Calculated properties

r2SCAN gives Hf3SiC2 (space group P63/mmc) a formation energy of -1.0 eV per atom.
r2SCAN gives trigonal Ac$_2$Pd$_6$Si (space group P$\bar{3}$m1) a formation energy of -0.8 eV per atom.
r²SCAN+U gives triclinic AgCu$_5$Ge$_5$BO$_{18}$ (space group P1) a formation energy of -1.4 eV per atom.
r2SCAN predicts that monoclinic TmTiO$_3$Cl (space group C2/m) has a formation energy of -3.4 eV per atom.
r2SCAN predicts that orthorhombic RbBiSiO$_5$ (space group Pna2$_1$) has a formation energy of -2.0 eV per atom.
r2SCAN gives tetragonal ScMgFe$_2$Ir$_4$ (space group P4/mmm) a formation energy of -0.4 eV per atom.
PBEsol predicts that LaRuIrSi2 (space group I-4m2) has a formation energy of -1.0 eV per atom.
r2SCAN predicts that trigonal Pt$_{10}$Au$_5$B$_2$ (space group P31m) has a formation energy of -0.1 eV per atom.
SCAN gives orthorhombic sulfur trioxide (space group P2$_1$2$_1$2$_1$) a formation energy of -1.2 eV per atom. In experiments on SO3 (β, P21/c), the formation enthalpy is -454.5 kJ/mol (298 K).
r²SCAN+U+rVV10 gives KMoReO7 (space group Cmc21) a formation energy of -2.0 eV per atom.
r2SCAN gives tetragonal Sc$_4$GeSe$_3$ (space group I4/mmm) a formation energy of -1.7 eV per atom.
r2SCAN predicts that tetragonal CrTi$_4$N$_5$ (space group I4/mmm) has a formation energy of -1.7 eV per atom.
HSE06 predicts that triclinic La$_6$MgO$_4$(PO$_4$)$_4$ (space group P$\bar{1}$) has a formation energy of -3.2 eV per atom.
r²SCAN+rVV10 predicts that trigonal zirconia (space group P$\bar{3}$m1) has a formation energy of -3.5 eV per atom. Experiment gives ZrO2 (phase not stated) a formation enthalpy of -1101 kJ/mol (298 K).
r²SCAN+rVV10 gives tetragonal NaLa₂Sb₂TeSeI (space group P4/nmm) a formation energy of -1.6 eV per atom.
HSEsol gives orthorhombic Ba$_{16}$Ag$_{15}$Sb$_{15}$PH (space group Amm2) a formation energy of -0.9 eV per atom.
r²SCAN+rVV10 gives MgRh3B (space group Pm-3m) a formation energy of -0.4 eV per atom.
r2SCAN gives tetragonal HfTiSb (space group I4/mmm) a formation energy of -0.6 eV per atom.
r2SCAN gives trigonal Bi$_2$Mg$_4$O$_9$ (space group P$\bar{3}$c1) a formation energy of -2.0 eV per atom.
r²SCAN+U predicts that tetragonal copper aluminate (space group I4$_1$/amd) has a formation energy of -2.6 eV per atom. Measurements on CuAl2O4 (Fd-3m) find a formation enthalpy of -1824 kJ/mol (powder, DSC of the reaction with CO).
r²SCAN+rVV10 predicts that Ga2SeS2 (space group Cmc21) has a formation energy of -0.7 eV per atom.
r2SCAN predicts that monoclinic Ti$_2$InO (space group C2/m) (spin-unpolarized) has a formation energy of -1.4 eV per atom.
r2SCAN predicts that tetragonal W$_5$Ge$_3$ (space group I4/mcm) has a formation energy of 0.2 eV per atom.
r2SCAN gives triclinic Na$_{12}$V$_4$O$_{15}$(O$_2$) (space group P1) a formation energy of -2.2 eV per atom.